First-principles data

With r2SCAN+rVV10, we obtain for Cd$_3$P$_2$ [P4$_2$/nmc, no. 137] a net magnetic moment of 0.00 μB/atom.
With HSE06, we obtain for inverse spinel TiMg$_2$O$_4$ [Imma, no. 74] a calculated least direct gap of 4.40 eV.
With r2SCAN+U, we obtain for CdNi$_2$Mg$_5$Sm$_2$ [C2/m, no. 12] an energy of the trivalent state above the divalent one of -0.64 eV per ion and a shrinkage in volume from the divalent to the trivalent state of 4.6 %.
With r2SCAN, we obtain for CoCs$_2$BrF$_3$ [P$\bar{3}$m1, no. 164] a volume of 27.0 Å³/atom.
Calculations on Mn$_5$Ca$_3$O$_{12}$ [R3, no. 146] with r2SCAN yield a formation energy of -2.44 eV/atom.
Calculations on schafarzikite-type NiSb$_2$O$_4$ with r2SCAN+U yield a volume of 15.1 Å³/atom. As measured, it has a volume of 14.79 Å³/atom (diffraction).
Calculations on CsTi2Cl7 [I41/amd] with a test of r2SCAN+U+rVV10's magnetic order (no splitting calculated) yield a mean altermagnetic splitting in HSE06 of 0.000 eV.
With r2SCAN, we obtain for Ni$_3$CoCa$_2$ [P6$_3$/mmc, no. 194] a density of 5.62 g/cm³, an energy above competing phases of 80 meV/atom, a cohesive energy of 3.83 eV/atom and a states at Fermi level of 0.81 per eV per atom.
Calculations on GdAlO3 [Imma] with PBE yield a net magnetic moment of 0.00 μB/atom.
Calculations on Li2AgNbO4 [I-42m] with r2SCAN yield a density of 4.55 g/cm³, an energy above competing phases of 77 meV/atom and a cohesive energy of 5.12 eV/atom.
Calculations on Co$_2$Mo$_4$N [Fd$\bar{3}$m, no. 227] with r2SCAN yield a density of 9.74 g/cm³, an energy above competing phases of 39 meV/atom, a cohesive energy of 5.37 eV/atom and a states at Fermi level of 0.59 per eV per atom.
With r2SCAN, we obtain for Co2Pd2Pt [P41212] a largest atomic moment of 2.21 μB, a magnetisation of 0.90 T, a size of the spin polarisation at Fermi level of 80 % and a lead of parallel spins over the best other order of 116 meV per magnetic atom.
Calculations on Rb2CoI4 [P21/m] with r2SCAN+U+rVV10 yield a density of 4.15 g/cm³ and an energy above competing phases of -32 meV/atom. When it is measured, the density is 4.02 g/cm³ (Sr2GeS4 type, single crystal, measured density).
With r2SCAN, we obtain for Au$_2$Pt$_2$Gd [Cmmm, no. 65] a formation energy of -0.73 eV/atom.
Calculations on MnCoCuF6 [P42nm, No. 102] with r2SCAN+U yield a density of 4.51 g/cm³.
Calculations on Cu$_6$Fe$_2$MgGe$_4$ [P6/mmm, no. 191] with r2SCAN yield a density of 7.44 g/cm³, a cohesive energy of 3.71 eV/atom and a states at Fermi level of 0.452 per eV per atom.
Calculations on SrBC2I [P21, No. 4] with r2SCAN yield a density of 4.20 g/cm³, an energy above competing phases of 0 meV/atom and a cohesive energy of 5.69 eV/atom.
With r2SCAN, we obtain for Sr$_5$TeS$_4$ [I4/mmm, no. 139] a density of 3.87 g/cm³ and a cohesive energy of 4.63 eV/atom.
Calculations on RbCdAs [P63/mmc] with HSEsol yield a formation energy of -0.45 eV/atom.
Calculations on CrMnF$_6$ [P2/m, no. 10] with r2SCAN+U yield a net magnetic moment of 0.88 μB/atom.
With r2SCAN, we obtain for Cu$_2$MnSrAs$_2$ [P4/nmm, no. 129] a largest atomic moment of 3.97 μB, a magnetisation of 0.00 T, a size of the spin polarisation at Fermi level of 0.0 % and a lead of parallel spins over the best other order of -353 meV per magnetic atom.
Calculations on VTiCs2Cl6 [P-3m1, No. 164] with r2SCAN+U yield a volume of 28.8 Å³/atom.
With HSE06+D3, we obtain for Na4NbS2F3 [R3m] a calculated band gap of 1.76 eV.
Calculations on CrCoLa$_2$O$_6$ [R$\bar{3}$, no. 148] with r2SCAN yield a formation energy of -2.87 eV/atom.